DFT results

Task: estimate the DFT-LDA result for V$_3$TeSe$_5$ (Cm, monoclinic).
Answer: D(E) averaged from about 0.4 eV below to about 0.4 eV above E$_F$ 0.618 states/eV per atom

Q: What does DFT (PBEsol) give for a Co$_8$N(111) slab (Fm-3m, cubic) (12.3 Å slab)?
A: The D(E) averaged from about 0.2 eV below to about 0.2 eV above E$_F$ is 1.034 states/eV per atom, the spin polarisation of the electronic states near the Fermi level is -48.59 % and the largest local spin magnetic moment μ$_{spin}$ is 1.976 μB.

Q: What does DFT-LDA give for Au$_3$Zr$_2$Mg (P4/mmm, tetragonal) (remark: doubtful: it includes the strain energy of another functional's geometry)?
A: The ΔH$_f$ is -0.6 eV atom⁻¹.

Task: estimate the HSE06 hybrid DFT result for SnSc$_4$GeO$_4$ (Cmmm, orthorhombic) (remark: doubtful: it includes the strain energy of another functional's geometry).
Answer: formation energy referenced to the I4/mmm phases of Sc$_2$SnO$_2$ and Sc$_2$GeO$_2$ 2.147 meV/atom

Q: What does DFT (PBEsol) give for NiPd$_2$VGe$_2$ (P2$_1$/m, monoclinic)?
A: The elastic Debye temperature θ$_D$ is 323.8 K.

Task: estimate the OFR2 result for an Ag$_7$Au$_3$(110) slab (C2/m, monoclinic) (7.8 Å slab).
Answer: D(E) averaged from about 0.2 eV below to about 0.2 eV above E$_F$ 0.302 states/eV per atom

Q: What does DFT-LDA give for a 2D slab of ZnTeMoO$_6$ (P2$_1$2$_1$2, orthorhombic) (2-layer)?
A: The electron affinity is 5.2 eV.

Task: estimate the HSE03 result for a (101)-oriented surface of terbium oxytelluride (Tb$_2$O$_2$Te) (I4/mmm, tetragonal) (3.7 Å slab).
Answer: net spin moment 2.4 μB/atom

Q: What does HSEsol give for a SnHgS(010) slab (P2$_1$/m, monoclinic) (6.0 Å slab) (remark: doubtful)?
A: The IP is 5.2 eV.

Q: What does r2SCAN meta-GGA give for HfK$_2$H$_6$ (P-62m, hexagonal)?
A: The a is 6.311 Å, the unit-cell edge length c is 3.251 Å, the crystal density is 3.891 g/cm3, the mean nearest-neighbour (NN) spacing is 2.134 Å and the mean nearest-neighbour distance of H is 1.996 Å.

Q: What does rVV10 give for a 2D slab of TaHf$_2$Se$_4$Te$_2$ (C2/m, monoclinic) (layer number N = 1)?
A: The E$_{vac}$ − E$_F$ is 4.8 eV.

Task: estimate the PET-OMat-S (machine-learned potential) result for the (001) surface of Ta2Rh2In (I4/mmm) (8.4 Å film).
Answer: surface energy 3.5 J/m2

Q: What does r2SCAN+rVV10 give for VBa$_2$O$_4$ (P2$_1$/c, monoclinic)?
A: The largest local spin magnetic moment μ$_{spin}$ is 0.724 μB.

Q: What does DFT (PBEsol) give for Ir$_3$Sc$_4$ (R-3m, rhombohedral)?
A: The ΔH$_f$ is -0.9 eV atom⁻¹.

Q: What does DFT-LDA give for a (001)-oriented surface of zirconium(IV) sulfide (ZrS$_2$) (Fd-3m, cubic) (7.7 Å slab)?
A: The IP is 6.0 eV.
Experiment gives ZrS2 (P-3m1) an ionisation energy of 6.9 eV (single crystal, (001) face, photoemission threshold).

Task: estimate the DFT-LDA result for an Ag$_3$Rh$_2$Mg$_4$(10-10) slab (P-3m1, trigonal) (11.5 Å slab) (remark: doubtful: it includes the strain energy of another functional's geometry).
Answer: surface energy 1.8 J/m2